DFT results

With PET-OMAD-S (machine-learned potential), we obtain for Hf2Zr3N5 (R-3m) an elastic stiffness coefficient c44 of 188.8 GPa, a Poisson's ratio (Voigt–Reuss–Hill average) of 0.261, a longitudinal wave velocity of the polycrystalline aggregate of 6.659 km s⁻¹, a vt (polycrystal) of 3.788 km s⁻¹ and a θD from elastic constants of 553.7 K.
Calculations on TaSiC2 (P6_3mc) with PET-OMat-S (machine-learned potential) yield an elastic stiffness coefficient c44 of 57.24 GPa.
With MACE-MPA-0 (machine-learned potential), we obtain for ZrNbWC3 (P3m1) an elastic stiffness coefficient c44 of 201.2 GPa, a Poisson's ratio (Voigt–Reuss–Hill average) of 0.289, a longitudinal wave velocity of the polycrystalline aggregate of 7.550 km s⁻¹, a vt (polycrystal) of 4.115 km s⁻¹ and a θD from elastic constants of 604.9 K.
With MACE-MPA-0 (machine-learned potential), we obtain for Ba2ZrSnO6 (P4/mmm) an elastic stiffness coefficient c44 of 79.18 GPa.
Calculations on Ir2RhAl3 (P4/mmm) with PET-OMat-S (machine-learned potential) yield an elastic stiffness coefficient c44 of 119.8 GPa, a Poisson's ratio (Voigt–Reuss–Hill average) of 0.295, a longitudinal wave velocity of the polycrystalline aggregate of 5.508 km s⁻¹, a vt (polycrystal) of 2.969 km s⁻¹ and a θD from elastic constants of 413.1 K.
Calculations on ZnSnN2 (P-4m2) with PBE (remark: doubtful) yield an elastic stiffness coefficient c44 of 91.12 GPa, a Poisson's ratio (Voigt–Reuss–Hill average) of 0.294, a longitudinal wave velocity of the polycrystalline aggregate of 5.893 km s⁻¹, a vt (polycrystal) of 3.186 km s⁻¹ and a θD from elastic constants of 440.1 K.
With SevenNet-0 (machine-learned potential), we obtain for PbTiO2Te (P4/mmm) an elastic stiffness coefficient c44 of 4.66 GPa and a Poisson's ratio (Voigt–Reuss–Hill average) of 0.348.
With SevenNet-0 (machine-learned potential), we obtain for Ta2NbN3 (P-6) an elastic stiffness coefficient c44 of 107.3 GPa, a Poisson's ratio (Voigt–Reuss–Hill average) of 0.378, a longitudinal wave velocity of the polycrystalline aggregate of 5.789 km s⁻¹, a vt (polycrystal) of 2.564 km s⁻¹ and a θD from elastic constants of 380.1 K.
With PET-OMat-S (machine-learned potential), we obtain for NiCu5Al2 (R-3m) an elastic stiffness coefficient c44 of 36.56 GPa, a Poisson's ratio (Voigt–Reuss–Hill average) of 0.392, a longitudinal wave velocity of the polycrystalline aggregate of 5.032 km s⁻¹, a vt (polycrystal) of 2.120 km s⁻¹ and a θD from elastic constants of 310.0 K.
Experiment gives CuCl (F-43m) a C44 of 13.6 GPa (cubic, single crystal, 298 K), a Poisson's ratio of 0.396 (zincblende, Hill average from single-crystal stiffnesses, ultrasonic pulse), a longitudinal speed of sound of 3.512 km/s (zincblende, Hill average from single-crystal stiffnesses, ultrasonic pulse), a transverse speed of sound of 1.456 km/s (zincblende, Hill average from single-crystal stiffnesses, ultrasonic pulse) and a Debye temperature of 179.3 K (calorimetric, heat capacity at 2-16 K extrapolated to 0 K). Calculations on nantokite (cuprous chloride) with GFN1-xTB (tight binding) yield an elastic stiffness coefficient c44 of 18.20 GPa, a Poisson's ratio (Voigt–Reuss–Hill average) of 0.401, a longitudinal wave velocity of the polycrystalline aggregate of 4.412 km s⁻¹, a vt (polycrystal) of 1.794 km s⁻¹ and a θD from elastic constants of 219.5 K.
With BLYP, we obtain for Li3CrS4 (P-43m) an elastic stiffness coefficient c44 of 3.46 GPa, a largest atomic spin magnetic moment of 1.098 μB and a Poisson's ratio (Voigt–Reuss–Hill average) of 0.273.
Calculations on WGeSi (I4mm) with SevenNet-l3i5 (machine-learned potential) yield an elastic stiffness coefficient c44 of 108.8 GPa.
Calculations on Ti2MoCN2 (P3m1) with PET-MAD-S 1.6 (machine-learned potential) yield an elastic stiffness coefficient c44 of 147.9 GPa, a Poisson's ratio (Voigt–Reuss–Hill average) of 0.296, a longitudinal wave velocity of the polycrystalline aggregate of 8.224 km s⁻¹, a vt (polycrystal) of 4.424 km s⁻¹ and a θD from elastic constants of 684.5 K.
Calculations on Pb2TeS (P4/mmm) with rev-vdW-DF2 yield an elastic stiffness coefficient c44 of 14.99 GPa, a Poisson's ratio (Voigt–Reuss–Hill average) of 0.250, a longitudinal wave velocity of the polycrystalline aggregate of 3.252 km s⁻¹, a vt (polycrystal) of 1.877 km s⁻¹ and a θD from elastic constants of 194.9 K.
With PET-OMat-S (machine-learned potential), we obtain for ScTaGe2Te2 (P4mm) an elastic stiffness coefficient c44 of 63.30 GPa.
With PET-MAD-S 1.6 (machine-learned potential), we obtain for NbBi (I4_1md) an elastic stiffness coefficient c44 of 57.41 GPa and a Poisson's ratio (Voigt–Reuss–Hill average) of 0.277.
Calculations on Rb2Cs2PI (R-3m) with PBE yield an elastic stiffness coefficient c44 of 4.00 GPa, a Poisson's ratio (Voigt–Reuss–Hill average) of 0.304, a longitudinal wave velocity of the polycrystalline aggregate of 2.014 km s⁻¹, a vt (polycrystal) of 1.070 km s⁻¹ and a θD from elastic constants of 92.95 K.
Measurements on Ag (Fm-3m) find a C44 of 46.1 GPa (A1, single crystal, 298 K, adiabatic), a Poisson's ratio of 0.37 (fcc), a longitudinal speed of sound of 3704 m/s (293 K), a transverse speed of sound of 1.61 km/s (isotropic) and a Debye temperature of 215 K (representative value). Calculations on elemental silver with r2SCAN yield an elastic stiffness coefficient c44 of 45.62 GPa, a Poisson's ratio (Voigt–Reuss–Hill average) of 0.369, a longitudinal wave velocity of the polycrystalline aggregate of 3.731 km s⁻¹, a vt (polycrystal) of 1.700 km s⁻¹ and a θD from elastic constants of 220.6 K.
With GFN1-xTB (tight binding), we obtain for Bi2TeSe (P3m1) an elastic stiffness coefficient c44 of 24.29 GPa.
With PET-MAD-S 1.6 (machine-learned potential), we obtain for WS3 (P4/nmm) an elastic stiffness coefficient c44 of 9.33 GPa and a Poisson's ratio (Voigt–Reuss–Hill average) of 0.272.
With PET-OMAD-S (machine-learned potential), we obtain for Al3SbAs2 (P3m1) an elastic stiffness coefficient c44 of 29.77 GPa.
Calculations on TeMoO6 (P4mm) with PBEsol yield an elastic stiffness coefficient c44 of 63.80 GPa, a Poisson's ratio (Voigt–Reuss–Hill average) of 0.247, a longitudinal wave velocity of the polycrystalline aggregate of 8.206 km s⁻¹, a vt (polycrystal) of 4.756 km s⁻¹ and a θD from elastic constants of 657.3 K.
With vdW-DF-cx, we obtain for 1T-tin(IV) selenide an elastic stiffness coefficient c44 of 10.10 GPa and a Poisson's ratio (Voigt–Reuss–Hill average) of 0.288.
Calculations on ZrNb4TaN6 (P3m1) with PET-OMat-S (machine-learned potential) yield an elastic stiffness coefficient c44 of 157.8 GPa.
In the lab, Cr (Im-3m) shows a C44 of 99 GPa (bcc, 298 K), a Poisson's ratio of 0.21 (polycrystal, 295 K), a longitudinal speed of sound of 6622 m/s (bcc, polycrystal), a transverse speed of sound of 4.03 km/s (isotropic) and a Debye temperature of 630 K (calorimetric, low-temperature limit). With AM05, we obtain for α-chromium metal an elastic stiffness coefficient c44 of 114.9 GPa, a Poisson's ratio (Voigt–Reuss–Hill average) of 0.296, a longitudinal wave velocity of the polycrystalline aggregate of 7.938 km s⁻¹, a vt (polycrystal) of 4.273 km s⁻¹ and a θD from elastic constants of 636.0 K.
In experiments on InN (P63mc), the Knoop hardness is 1140 kgf/mm² (wurtzite) and the Debye temperature is 660 K (calorimetric, fit over narrow temperature range, heat capacity Debye fit). In experiments on InN (P63mc), the C44 is 55 GPa (film, grazing-incidence inelastic x-ray scattering). With PBEsol, we obtain for indium(III) nitride (remark: doubtful) an elastic stiffness coefficient c44 of 46.72 GPa, a Poisson's ratio (Voigt–Reuss–Hill average) of 0.327, a hardness (Vickers, empirical estimate) of 7.973 GPa, a longitudinal wave velocity of the polycrystalline aggregate of 5.455 km s⁻¹, a vt (polycrystal) of 2.766 km s⁻¹ and a θD from elastic constants of 370.2 K.
With PET-MAD-S 1.6 (machine-learned potential), we obtain for Hf6CN5 (P-3m1) an elastic stiffness coefficient c44 of 179.6 GPa, a Poisson's ratio (Voigt–Reuss–Hill average) of 0.242, a longitudinal wave velocity of the polycrystalline aggregate of 5.523 km s⁻¹, a vt (polycrystal) of 3.221 km s⁻¹ and a θD from elastic constants of 467.4 K.
Calculations on Hf3SiNb2N6 (P-3m1) with MACE-MPA-0 (machine-learned potential) yield an elastic stiffness coefficient c44 of 122.6 GPa, a Poisson's ratio (Voigt–Reuss–Hill average) of 0.332, a longitudinal wave velocity of the polycrystalline aggregate of 5.957 km s⁻¹, a vt (polycrystal) of 2.986 km s⁻¹ and a θD from elastic constants of 447.9 K.
With SevenNet-l3i5 (machine-learned potential), we obtain for MgZnSi2O6 (R3) an elastic stiffness coefficient c44 of 58.38 GPa, a Poisson's ratio (Voigt–Reuss–Hill average) of 0.288, a longitudinal wave velocity of the polycrystalline aggregate of 8.390 km s⁻¹, a vt (polycrystal) of 4.575 km s⁻¹ and a θD from elastic constants of 725.4 K.
With MACE-MPA-0 (machine-learned potential), we obtain for LaYTi2O6 (P4/mmm) an elastic stiffness coefficient c44 of 57.20 GPa, a Poisson's ratio (Voigt–Reuss–Hill average) of 0.336, a longitudinal wave velocity of the polycrystalline aggregate of 7.383 km s⁻¹, a vt (polycrystal) of 3.671 km s⁻¹ and a θD from elastic constants of 534.1 K.
With PET-OMat-S (machine-learned potential), we obtain for Sn2CGe (P3m1) an elastic stiffness coefficient c44 of 31.06 GPa.
Calculations on Zn2GeSnO6 (R3) with rigid-ion Morse (force field) yield an elastic stiffness coefficient c44 of 47.23 GPa, a Poisson's ratio (Voigt–Reuss–Hill average) of 0.310, a longitudinal wave velocity of the polycrystalline aggregate of 6.266 km s⁻¹, a vt (polycrystal) of 3.288 km s⁻¹ and a θD from elastic constants of 500.8 K.